According to r²SCAN+rVV10, monoclinic C8H8O (P21/c) has a mean atomic volume of 9.1 Å3/atom.
At the r2SCAN level, tetragonal Pd2OF2 (I41/amd) shows a mean atomic volume of 18.8 Å3/atom.
According to r2SCAN, tetragonal Ru2HfIn (P4/mmm) has a mean atomic volume of 16.5 Å3/atom.
At the r²SCAN+U level, trigonal NaMgCrCl6 (P-31c) shows a mean atomic volume of 23.1 Å3/atom.
According to r2SCAN, hexagonal Ba2SrAg6 (P6/mmm) has a mean atomic volume of 28.8 Å3/atom.
At the r2SCAN level, trigonal ordered Cs0.5Rb0.5BH4 (P-3m1) shows a mean atomic volume of 14.4 Å3/atom.
At the r2SCAN level, orthorhombic ScZr2Rh5 (Pbam) shows a mean atomic volume of 16.1 Å3/atom.
According to r2SCAN, FeNi14Ru (Amm2) has a mean atomic volume of 10.9 Å3/atom.
According to r2SCAN, orthorhombic Ba6AgAu2 (Pnnm) has a mean atomic volume of 50.0 Å3/atom.
At the r2SCAN level, orthorhombic NiPS (Pmn21) shows a mean atomic volume of 14.6 Å3/atom. As measured, NiPS (P213) has a volume of 14.16 Å³/atom (diffraction).
At the r2SCAN level, monoclinic MgTaPd4 (C2/m) shows a mean atomic volume of 15.5 Å3/atom.
At the r²SCAN+rVV10 level, monoclinic LiCaAcSe3 (P21/m) shows a mean atomic volume of 26.7 Å3/atom.
According to r2SCAN, La2BeSiN (P21/m) has a mean atomic volume of 20.4 Å3/atom.
According to r2SCAN, monoclinic MgAg2Zn2 (C2/m) has a mean atomic volume of 16.2 Å3/atom.
According to r²SCAN+rVV10, AuNb2Se4 (P3m1) has a mean atomic volume of 21.2 Å3/atom.
At the r2SCAN level, BaMgPtGe2 (I-4m2) shows a mean atomic volume of 22.2 Å3/atom.